First-principles data

In the lab, GaAs (F-43m) at ambient pressure shows a volume of 22.59 Å³/atom (diffraction).
Task: estimate the PBE+D3 result for ZB GaAs (at p = 1.5 GPa).
Answer: average volume per atom 22.8 Å^3/atom

Q: What does MS2 give for ScInAl2N4 in P4mm (in the ScGaAl2N4 lattice)?
A: The average electron effective mass is 0.29 m₀.

Q: What does DFT (PBEsol) give for PtCu3 in Pm-3m (at 3 GPa)?
A: The B_0 is 212 GPa.

Task: estimate the DFT (PBEsol) result for SrC2 in I4/mmm (in the CaC2 lattice).
Answer: theoretical minimum direct energy gap 1.817 eV

Task: estimate the DFT (LDA) result for NiCuGa in P3m1 (in the NiCuAl lattice).
Answer: average DOS within approximately ±0.2 eV of the Fermi level 0.540 states/eV per atom and mean Fermi velocity ⟨v_F⟩ 4.942 10⁵ m/s

Q: What does PET-OMat-S (machine-learned potential) give for GaAlBP3 in P3m1?
A: The B_0 is 95 GPa.

Task: estimate the MACE-MPA-0 (machine-learned potential) result for cubic TaC ((001) in-plane biaxial strain of +0.8%).
Answer: strain energy 3.603 meV atom⁻¹ and mean in-plane normal stress in the tension-positive convention 6.349 GPa

Q: What does GW (G0W0@PBE) give for GeSi3 in P3m1 ((0001) in-plane biaxial strain of -2%)?
A: The theoretical minimum direct energy gap is 1.637 eV.

In the lab, MgSe (zincblende, F-43m) shows a band gap of 4.0 eV.
Task: estimate the GW (G0W0@PBE) result for wurtzite MgSe in P63mc.
Answer: theoretical minimum direct energy gap 4.142 eV

In the lab, unstrained ZnTe (F-43m) shows a longitudinal speed of sound of 3.8 km/s (298 K) and a Debye temperature of 223 K.
Q: What does DFT (PBEsol) give for ZnTe in F-43m (+2% uniaxial strain along [111])?
A: The v_L (polycrystal) is 3.776 km s⁻¹, the transverse elastic wave velocity in the polycrystal is 2.057 km s⁻¹ and the Debye temperature from elastic constants is 224.3 K.

Q: What does DFT (PBE) give for Ti2Ag in I4/mmm ((001) in-plane biaxial strain of +3%)?
A: The theoretical bandgap energy is 0.00 eV.

Experiment gives SiC (3C, F-43m) at ambient pressure a smallest direct gap of 6.0 eV (298 K).
Q: What does GFN1-xTB (tight binding) give for 3C-SiC in F-43m (at p = 8 GPa)?
A: The theoretical minimum direct energy gap is 3.874 eV.